Computed values

monoclinic indium niobate (P2/c), Pb incorporated on the Nb sublattice, 1/4 substitution by r2SCAN meta-GGA => lattice constant a 4.886 Å, lattice constant b 5.850 Å, lattice constant c 5.228 Å, mean distance from the doped site to its 6 nearest neighbours 2.165 Å, change in volume per atom 2.947 %
tetragonal perovskite strontium hafnate, Cu incorporated on the Hf sublattice, 1/6 substitution by r2SCAN meta-GGA => lattice constant a 5.699 Å, lattice constant c 8.155 Å, mean distance from the doped site to its 6 nearest neighbours 1.959 Å, change in volume per atom -3.175 %
orthorhombic MgCu2O3 (Pmmn), N incorporated on the O sublattice (5-fold site), doped with 8.33% nitrogen by DFT (PBEsol) => lattice constant a 4.017 Å, lattice constant b 9.277 Å, lattice constant c 3.183 Å, mean distance from the doped site to its 5 nearest neighbours 2.049 Å, change in volume per atom -0.793 %
InGaP2 (Cm) by r2SCAN meta-GGA => lattice constant a 13.29 Å, lattice constant b 4.003 Å, lattice constant c 6.979 Å
monoclinic InAl5As5Sb (Cm) by r2SCAN meta-GGA => lattice constant a 15.30 Å, lattice constant b 4.112 Å, lattice constant c 9.825 Å
RbAcIn2Br6 (R3) by r2SCAN meta-GGA => lattice constant a 8.418 Å, lattice constant c 20.88 Å
rhombohedral Te4O9 (R-3) by r²SCAN+rVV10 => lattice constant a 9.327 Å, lattice constant c 14.46 Å [measured: a = 9.32, c = 14.486 Å (diffraction)]
CaNiF6 (P1) by r2SCAN meta-GGA => lattice constant a 7.455 Å, lattice constant b 7.448 Å, lattice constant c 7.444 Å
gadolinium aluminate perovskite (Pnma), Zn incorporated on the Al sublattice, 1/8 substitution by DFT (PBEsol) => lattice constant a 5.372 Å, lattice constant b 7.447 Å, lattice constant c 5.240 Å, mean distance from the doped site to its 6 nearest neighbours 2.017 Å, change in volume per atom 1.678 %
orthorhombic Cu2HgSiSe4 (Pmn21), W incorporated on the Hg sublattice, 1/4 substitution by r2SCAN meta-GGA => lattice constant a 7.972 Å, lattice constant b 6.842 Å, lattice constant c 6.542 Å, mean distance from the doped site to its 4 nearest neighbours 2.483 Å, change in volume per atom -1.020 %
orthorhombic AgCu4Al3 (Pmma), Pb incorporated on the Ag sublattice, 1/4 substitution by r2SCAN meta-GGA => lattice constant a 8.523 Å, lattice constant b 5.667 Å, lattice constant c 4.527 Å, mean distance from the doped site to its 12 nearest neighbours 2.820 Å, change in volume per atom 2.784 %
rhombohedral Ga7P3As4 (R3), Se incorporated on the As sublattice (site 2 of 2), 1/8 substitution by r2SCAN meta-GGA => lattice constant a 10.47 Å, lattice constant c 9.674 Å, mean distance from the doped site to its 4 nearest neighbours 2.553 Å, change in volume per atom 1.259 %
monoclinic La2YLuO6 (P21/c), S incorporated on the O sublattice (site 2 of 3), doped with 8.33% sulfur by HSE06 hybrid DFT => lattice constant a 5.966 Å, lattice constant b 6.197 Å, lattice constant c 10.39 Å, mean distance from the doped site to its 3 nearest neighbours 2.640 Å, change in volume per atom 5.519 %
half-Heusler TiPtGe (F-43m), V substituting for Ti, 1 in 8 by r2SCAN meta-GGA => lattice constant a 5.942 Å, mean distance from the doped site to its 4 nearest neighbours 2.567 Å, change in volume per atom -0.243 %
WMo2CrN4 (P-6m2) by r2SCAN meta-GGA => lattice constant a 2.807 Å, lattice constant c 11.20 Å, density 10.51 g/cm³, mean distance to the nearest neighbour 2.100 Å, shortest distance between two atoms 2.050 Å
monoclinic GaAl3Sb4 (Cc), Cd incorporated on the Al sublattice (site 1 of 3), 1/12 substitution by r2SCAN meta-GGA => lattice constant a 8.687 Å, lattice constant b 17.53 Å, lattice constant c 7.579 Å, mean distance from the doped site to its 4 nearest neighbours 2.789 Å, change in volume per atom 0.827 %
VMnNi14 (P4/mmm) by r2SCAN meta-GGA (remark: doubtful) => lattice constant a 4.960 Å, lattice constant c 7.021 Å
cubic NH4At (P-43m), P incorporated on the N sublattice, 1/8 substitution by r2SCAN meta-GGA => lattice constant a 4.486 Å, mean distance from the doped site to its 4 nearest neighbours 1.410 Å, change in volume per atom 3.323 %
MoSSe, 2D slab by r2SCAN meta-GGA => lattice constant a 3.250 Å, lattice constant b 5.624 Å, height between the outermost atoms 3.342 Å
Zr6AlN (R-3) by r2SCAN meta-GGA => lattice constant a 8.495 Å, lattice constant c 7.685 Å, density 6.103 g/cm³, mean distance to the nearest neighbour 2.356 Å, shortest distance between two atoms 2.250 Å
tetragonal SrLaRh2N2 (P-4m2), P incorporated on the N sublattice, 1/8 substitution by r2SCAN meta-GGA => lattice constant a 3.868 Å, lattice constant c 7.676 Å, mean distance from the doped site to its 2 nearest neighbours 2.085 Å, change in volume per atom 4.654 %
tetragonal SrZn2P2 (I4/mmm), Al incorporated on the Zn sublattice, 1/10 substitution by r2SCAN meta-GGA => lattice constant a 3.939 Å, lattice constant c 12.91 Å, mean distance from the doped site to its 8 nearest neighbours 2.617 Å, change in volume per atom 0.137 %
monoclinic Cd5S2SeTe2 (Cm) by HSE06 hybrid DFT => lattice constant a 14.55 Å, lattice constant b 4.391 Å, lattice constant c 10.75 Å, density 5.349 g/cm³, mean distance to the nearest neighbour 2.621 Å, β of the conventional cell 119.8 °
hexagonal titanium diboride, Pb incorporated on the Ti sublattice, 1/8 substitution by r2SCAN meta-GGA => lattice constant a 3.035 Å, lattice constant c 3.415 Å, mean distance from the doped site to its 12 nearest neighbours 2.561 Å, change in volume per atom 6.714 %
monoclinic Ba2MnO3 (C2/c), F incorporated on the O sublattice (site 2 of 4), 1/12 substitution by HSE06 hybrid DFT (remark: not the ground state) => lattice constant a 5.816 Å, lattice constant b 11.77 Å, lattice constant c 12.73 Å, mean distance from the doped site to its nearest neighbour 2.566 Å, change in volume per atom 0.704 %
trigonal BaRhO6I (P312) by r2SCAN meta-GGA => lattice constant a 5.234 Å, lattice constant c 5.793 Å, density 5.595 g/cm³, mean distance to the nearest neighbour 2.007 Å, shortest distance between two atoms 1.909 Å
ScTi4In5 (P4/mmm) by r2SCAN meta-GGA => lattice constant a 3.019 Å, lattice constant c 21.47 Å, density 6.878 g/cm³, mean distance to the nearest neighbour 3.001 Å, shortest distance between two atoms 2.995 Å
orthorhombic TaNbMnB4 (Imm2) by DFT (PBEsol) => lattice constant a 3.054 Å, lattice constant b 3.198 Å, lattice constant c 13.60 Å, density 9.299 g/cm³, mean distance to the nearest neighbour 2.009 Å, shortest distance between two atoms 1.782 Å
monoclinic BaAgBiSe3 (P21/m), Sn incorporated on the Bi sublattice, 1/4 substitution by r2SCAN meta-GGA => lattice constant a 8.787 Å, lattice constant b 4.321 Å, lattice constant c 9.500 Å, mean distance from the doped site to its 6 nearest neighbours 2.904 Å, change in volume per atom -0.806 %
hexagonal CaPt4Ga6 (P-6m2), Ag incorporated on the Pt sublattice (10-fold site), 1/12 substitution by r2SCAN meta-GGA => lattice constant a 7.478 Å, lattice constant c 3.910 Å, mean distance from the doped site to its 10 nearest neighbours 2.860 Å, change in volume per atom 0.824 %
tetragonal Nb3ZnIn2 (P4/mmm) by r2SCAN meta-GGA => lattice constant a 2.931 Å, lattice constant c 12.74 Å, density 8.708 g/cm³, mean distance to the nearest neighbour 2.859 Å, mean distance from In to its 12 nearest neighbours 3.017 Å
Nb2Ni9Cu (P4/mmm), Au substituting for Cu, 1 in 4 by r2SCAN meta-GGA => lattice constant a 3.616 Å, lattice constant c 10.76 Å, mean distance from the doped site to its 12 nearest neighbours 2.588 Å, change in volume per atom 1.174 %